Computed values

Compound, Space group, Case, Method, Remark, Result, experiment
V2W3N5, P-6m2, -, PET-MAD-S 1.6 (machine-learned potential), -, lowest zone-centre optic mode frequency (negative when imaginary) 70.39 cm⁻¹, -
MgZn2SeTe2, P3m1, +1.2% uniaxial deformation along [0001], MS-PBEl, -, E_strain 0.659 meV per atom; applied uniaxial stress (σ > 0 for tension) 0.617 GPa, -
Ta3Rh, Fm-3m, -, DFT-r2SCAN, -, DOS near EF (about ±0.2 eV) 0.458 states/eV per atom; Fermi-surface average of vF 3.570 10⁵ m/s, -
NaLiAgBi, F-43m, -, TASK, -, DOS near EF (about ±0.2 eV) 0.006 states/eV per atom, -
Zr4N3O, Cmmm, -, DFT-r2SCAN, -, cell parameter a 6.488 Å; lattice parameter b 9.184 Å; c-axis length 3.250 Å; D_calc 7.252 g/cm3; mean nearest-neighbour (NN) spacing 2.258 Å, -
MgCd3S4, P3m1, +1.5% uniaxial deformation along [0001], DFT-r2SCAN, -, E_strain 1.147 meV per atom; applied uniaxial stress (σ > 0 for tension) 1.006 GPa, -
Sb2Al2PAs3, R3m, -, DFT-PBEsol, without LO-TO splitting, ω_max(Γ) 370 cm⁻¹, -
HgZn3SeTe3, R3m, pressure: 2 GPa, DFT-HSE06, -, mean atomic volume 27.9 Å^3/atom, -
Ca4Pd4ZnHg, C2/m, -, DFT-PBEsol, -, ΘD (elastic) 247.8 K, -
MgZn4Se5, I-4m2, -3% equibiaxial strain in (001), DFT-r2SCAN, -, mean atomic volume 22.8 Å^3/atom, -
SnSeS4, P2/m, -, r2SCAN+rVV10, -, mean distance between the selenium site and the 6 closest atoms 2.534 Å, -
Ti3Ru, Immm, -, optB88-vdW, -, DOS near EF (about ±0.2 eV) 1.142 states/eV per atom; Fermi-surface average of vF 2.685 10⁵ m/s, -
GaAl2BN4, I-42m, -, DFT-PBEsol, -, mean atomic volume 9.4 Å^3/atom, -
BaGa2As2, R-3m, -, MGGAC, -, theoretical smallest direct gap 0.500 eV, -
YAgPb2S4, P2/m, -, PET-OMat-S (machine-learned potential), -, mean atomic volume 24.2 Å^3/atom, -
BaPt2Cu4, I4/mmm, -, DFT-HSE06, -, elastic constant C33 211.5 GPa; elastic constant C44 30.77 GPa; νH 0.345; longitudinal wave speed cL in a polycrystal 3.762 km/s; S-wave velocity of the polycrystalline material 1.831 km/s; ΘD (elastic) 240.0 K, -
15R-ZnS, -, -, DFT-PBEsol, -, mean atomic volume 19.2 Å^3/atom, "volume = 19.85 Å³/atom (15-layer polytype, diffraction)"
In5N2P2As, R3m, +1.6% equibiaxial strain in (0001), DFT-HSE06, -, mean atomic volume 22.3 Å^3/atom, -
HgPb2I4, C2/m, -, DFT-r2SCAN, -, D_calc 5.174 g/cm3; mean nearest-neighbour (NN) spacing 3.359 Å; cell parameter a 20.98 Å; lattice parameter b 4.603 Å; c-axis length 8.034 Å; β (conventional cell) 111.8 deg, -
NiAs-type BaO, P63/mmc, +2.4% uniaxial deformation along [1-100], WC, -, mean atomic volume 20.4 Å^3/atom, -
CsRbTlInTe2, Pm, -, PET-OMat-S (machine-learned potential), -, mean atomic volume 46.0 Å^3/atom, -
CdSn4Te5, I4, -, optB88-vdW, -, DOS near EF (about ±0.2 eV) 0.101 states/eV per atom, -
Ag3AuCu2Sn2, Amm2, -, DFT-PBEsol, -, compression modulus 109 GPa, -
CdZn4S5, R3m, -, DFT-HSE06, -, theoretical Eg 2.71 eV, "CdZn4S5 (alloy, F-43m): band gap = 3.25 eV (film, 190 nm, optical absorption)"
Ge2STe, R3m, at 2 GPa, r2SCAN+rVV10, -, mean atomic volume 22.6 Å^3/atom, -
SrMgO4, C2, -, DFT-HSE06, -, theoretical Eg 4.93 eV, -
wurtzite AlP, -, +0.8% equibiaxial strain in (0001), DFT-r2SCAN, -, "lowest zone-centre optic mode frequency (negative when imaginary) 112.9 cm⁻¹; mean κ_lat (T = 300 K) 95.78 W/m-K; κL (⊥ c, 300 K) 98.24 W/m-K; κL along the c axis at 300 K 90.88 W/m-K; average lattice thermal conductivity of the isotopically pure crystal at 300 K 95.78 W/m-K", "unstrained AlP (cubic, F-43m): thermal conductivity = 92 W/(m K); unstrained AlP (zincblende, F-43m): thermal conductivity = 0.9 W/(cm K), thermal conductivity = 90 W/(m K) (298 K)"
W3Ga, Pm-3n, -, PET-OMAD-S (machine-learned potential), -, longitudinal wave speed cL in a polycrystal 4.861 km/s; S-wave velocity of the polycrystalline material 2.569 km/s; ΘD (elastic) 345.4 K, -
Re3Ga, Fm-3m, -, HISS, -, theoretical Eg 0.00 eV, -
PbSnSSe, P21/m, -, DFT-HSE06, -, theoretical Eg 0.91 eV, -
MgCdSe2, P-4m2, -, WC, doubtful: it includes the strain energy of another functional's geometry, "E_mix (ref. MgSe and CdSe, both F-43m) 2.121 meV per atom", -
LaAlSeS, Pm, -, DD-r2SCANH, -, theoretical Eg 1.34 eV, -